compound, space group, case, functional, workfunction [eV], experimental value
Pt2NbTi5, "P-4m2, #115", "(001) surface plane, terminated by Ti2Pt over Ti", r2SCAN, 4.2, -
IrTbGe2, "Immm, #71", "(001) surface plane, terminated by half a layer of Tb over 2 Ge", r2SCAN, 2.8, -
In4Mg4Sr3, "Immm, #71", "(001) surface plane, terminated by 2 Mg over In", r2SCAN, 3.6, -
Hf2Al4C5, R-3m, "(0001) surface, ending in Al over C", r2SCAN, 4.1, -
ErNi4Au, F-43m, "(110) surface, ending in half a plane of Ni over ErNi2Au", r2SCAN, 3.9, -
Ga5Co, "I4/mcm, #140", "(101) surface plane, terminated by 3 Ga over Ga", r2SCAN, 4.2, -
Sc5SbTe5, "C2/m, #12", "(20-1) surface plane, terminated by Sc2Te3 over Sc3SbTe2", r2SCAN+rVV10, 3.9, -
Al10Au5Gd2Si2, "I4/mmm, #139", "(001) surface plane, terminated by half a layer of Gd over Au", r2SCAN, 2.8, -
Ti4SiC2, "Cmcm, #63", "(100) surface plane, terminated by Ti4SiC2 over Ti4SiC2", r2SCAN, 3.4, -
AlZn2RhY4, "R-3m, #166", "(10-11) surface plane, terminated by Y over Zn, Y and Rh", r2SCAN, 3.1, -
D03 Fe3Ge, -, "(100) surface plane, terminated by 2 Fe over FeGe", r2SCAN, 4.1, -
Ga3SrBa, "Cmcm, #63", "(170) surface plane, terminated by Ga over Ga and BaGa", r2SCAN, 3.0, -
Cr4La3SrO12, "Cm, #8", "(001) surface plane, terminated by O over Cr2O2, O and La2O2", r2SCAN, 4.9, -
CsCl-type TcV, -, "(100) surface plane, terminated by V over Tc", r2SCAN, 3.9, -
Ni7Ca3B2, "R-3m, #166", "(01-12) surface plane, terminated by half a layer of Ca over Ni", r2SCAN, 3.1, -
Bi2Eu3S4F4, "I4/mmm, #139", "(001) surface plane, terminated by BiS over S", r2SCAN+rVV10, 3.1, -
Cu3AgF6, "C2/m, #12", "(20-1) surface plane, terminated by 2 F over F, pattern: 1 of 2 that end so", r2SCAN, 5.0, -
Ti4NiS8, "C2/m, #12", "(001) surface plane, terminated by 2 S over NiTi2", r2SCAN, 5.2, -
La3C3Cl2, P21/c, "(100) surface, ending in Cl over Cl and La", r2SCAN, 3.1, -
ordered TiGe0.25Si1.75, "I212121, #24", "(011) surface plane, terminated by half a layer of TiGeSi over TiSi2", r2SCAN, 4.2, -
Cd2PdLa, "Cmcm, #63", "(001) surface plane, terminated by Cd over LaPd", r2SCAN, 3.8, -
η-Pd2Zr4O, -, "(110) surface plane, terminated by Zr2Pd0.5 (out of Zr2Pd) over ZrO", r2SCAN, 3.5, -
InAg8, "I4/mmm, #139", "(110) surface plane, terminated by Ag2In over 3 Ag", r2SCAN, 4.2, -
Au2La, "P6/mmm, #191", "(0001) surface plane, terminated by La over 2 Au", r2SCAN, 2.6, -
Mo3W4Nb, "Pmmm, #47", "(010) surface plane, terminated by NbW2Mo over W2Mo2", r2SCAN, 4.7, -
ordered LaAs0.25P0.75, "Cmmm, #65", "(201) surface plane, terminated by La4AsP3 over La4AsP3", r2SCAN+rVV10, 3.8, -
Sn4PtPdCa2, "Amm2, #38", "(100) surface plane, terminated by half a layer of Sn over Sn and CaPt", r2SCAN, 4.5, -
YB12, Fm-3m, "(111) surface, ending in 3 B over Y", r2SCAN, 4.6, YB12 (Fm-3m): work function 4.6 eV
Fe7C3, P63mc, "(10-10) surface, ending in Fe over 2 Fe", r2SCAN, 4.1, -
BaB6, "Pm-3m, #221", "(100) surface plane, terminated by B over 4 B", r2SCAN, 4.4, "work function 3.4 eV ((100) face, 300 K, field-emission retarding potential)"
CrNb2B2, "P4/mbm, #127", "(110) surface plane, terminated by Nb over 2 Cr", r2SCAN, 4.2, -
Al2HfGe, "I4/mmm, #139", "(001) surface plane, terminated by 2 Al over HfGe", r2SCAN, 4.4, -